According to GFN1-xTB (tight binding), rhombohedral ordered Ge₀.₂₅Si₀.₇₅ in R3m has a V/N of 22.5 A^3/atom.

At the MACE-MPA-0 (machine-learned potential) level, Ge2InSb3Se8 in C222 shows a V/N of 26.3 A^3/atom.

According to GFN1-xTB (tight binding), monoclinic In₃Ga₂AlN₆ in Cm (-0.5% uniaxial strain along [001]) has a V/N of 14.8 A^3/atom.

At the DFT-r2SCAN level, orthorhombic PbPdS₂ in Imma shows a V/N of 22.4 A^3/atom.

In the lab, CaRuO3 (Pnma) shows a volume of 11.29 Å³/atom (diffraction). According to MACE-MPA-0 (machine-learned potential), CaRuO3 in Imma has a V/N of 11.8 A^3/atom.

At the DFT-PBEsol level, orthorhombic Cs₄Ge₃S₃ in Fmm2 (at 1 GPa) shows a V/N of 33.4 A^3/atom.

At the MEAM (force field) level, orthorhombic MnCo₂Ni in Pmma shows a V/N of 11.2 A^3/atom.

At the DFT (LDA) level, orthorhombic CdPb₂CuO₄ in Pmm2 (at 6 GPa) (remark: doubtful) shows a V/N of 13.3 A^3/atom.

At the PET-OMat-S (machine-learned potential) level, orthorhombic TiTaSi₄ in F222 (+3% uniaxial strain along [100]) shows a V/N of 14.7 A^3/atom.

At the SevenNet-0 (machine-learned potential) level, monoclinic In₃PAsSb in Cm shows a V/N of 30.6 A^3/atom.

According to DFT-PBEsol, tetragonal ordered Si₀.₅Ge₂.₅N₄ in I-4 (+0.75% biaxial strain in the (001) plane) has a V/N of 11.2 A^3/atom.

In the lab, V2O5 (Pmmn) shows a volume of 12.91 Å³/atom (diffraction). At the DFT-PBE level, B-V₂O₅ shows a V/N of 10.6 A^3/atom.

According to DFT-PBEsol, TiRh3Al6 in Amm2 (at 5 GPa) has a V/N of 13.7 A^3/atom.

According to MACE-MPA-0 (machine-learned potential), CuAu-ordered In₀.₅Ga₀.₅P in P-4m2 has a V/N of 23.8 A^3/atom.

According to PET-OMAD-S (machine-learned potential), rhombohedral AuSbTeSe in R3m has a V/N of 24.2 A^3/atom.

According to DFT-PBE, monoclinic PtNi₃GeSi₃ in Pm has a V/N of 13.4 A^3/atom.